DFT results

When rhombohedral rhodium sulfide (Rh$_3$S$_8$) (R-3, No. 148) is calculated with PET-MAD-S 1.6 (machine-learned potential), the elastic stiffness constant C$_{44}$ is 70.07 GPa, the highest Γ-point phonon frequency of the simulation cell is 433.4 cm-1, the Poisson's ratio (Voigt–Reuss–Hill average) is 0.252, the polycrystalline longitudinal sound velocity is 5.785 km/s, the polycrystalline transverse sound velocity is 3.331 km/s and the Debye temperature Θ$_D$ from the average sound velocity is 431.4 K.

We ran PET-OMat-S (machine-learned potential) on tetragonal barium magnesium silver silicide (BaMg$_2$AgSi) (I4mm, No. 107) and found that its elastic stiffness constant C$_{44}$ is 24.82 GPa, its Poisson's ratio (Voigt–Reuss–Hill average) is 0.268, its polycrystalline longitudinal sound velocity is 4.060 km/s, its polycrystalline transverse sound velocity is 2.287 km/s and its Debye temperature Θ$_D$ from the average sound velocity is 257.1 K.

When tetragonal vanadium tungsten silicide (VW$_4$Si$_3$) (I4/mcm, No. 140) is calculated with MACE-MPA-0 (machine-learned potential), the elastic stiffness constant C$_{44}$ is 91.51 GPa, the Poisson's ratio (Voigt–Reuss–Hill average) is 0.338, the polycrystalline longitudinal sound velocity is 5.819 km/s, the polycrystalline transverse sound velocity is 2.881 km/s and the Debye temperature Θ$_D$ from the average sound velocity is 399.2 K.

When rhombohedral HfNbVMoO$_6$ (R3, No. 146) is calculated with SevenNet-0 (machine-learned potential), the elastic stiffness constant C$_{44}$ is 48.92 GPa, the highest Γ-point phonon frequency of the simulation cell is 485.6 cm-1, the Poisson's ratio (Voigt–Reuss–Hill average) is 0.370, the polycrystalline longitudinal sound velocity is 5.167 km/s, the polycrystalline transverse sound velocity is 2.345 km/s and the Debye temperature Θ$_D$ from the average sound velocity is 342.3 K.

When BaAu3Si (P4/nmm) is calculated with PET-MAD-S 1.6 (machine-learned potential), the elastic stiffness constant C$_{44}$ is 30.80 GPa, the highest Γ-point phonon frequency of the simulation cell is 325.3 cm-1, the Poisson's ratio (Voigt–Reuss–Hill average) is 0.341, the polycrystalline longitudinal sound velocity is 3.101 km/s, the polycrystalline transverse sound velocity is 1.524 km/s and the Debye temperature Θ$_D$ from the average sound velocity is 179.5 K.

When hexagonal lithium iridium silicide (Li$_2$IrSi$_3$) (P6$_3$/mmc, No. 194) is calculated with MACE-MPA-0 (machine-learned potential), the elastic stiffness constant C$_{44}$ is 51.63 GPa, the Poisson's ratio (Voigt–Reuss–Hill average) is 0.275, the polycrystalline longitudinal sound velocity is 5.257 km/s, the polycrystalline transverse sound velocity is 2.929 km/s and the Debye temperature Θ$_D$ from the average sound velocity is 399.2 K. Experimentally, it has a Debye temperature of 486 K (polycrystal, calorimetric, T^3 term of normal-state heat capacity below 7 K).

When trigonal Fe$_3$Co$_2$PtNi$_6$ intermetallic (P3m1, No. 156) is calculated with EAM (force field), the elastic stiffness constant C$_{44}$ is 51.24 GPa and the Poisson's ratio (Voigt–Reuss–Hill average) is 0.340.

When tetragonal Zn$_3$Se$_2$S (I-4m2, No. 119) is calculated with Stillinger-Weber (force field), the elastic stiffness constant C$_{44}$ is 39.63 GPa, the Poisson's ratio (Voigt–Reuss–Hill average) is 0.315, the polycrystalline longitudinal sound velocity is 4.944 km/s, the polycrystalline transverse sound velocity is 2.572 km/s and the Debye temperature Θ$_D$ from the average sound velocity is 306.3 K.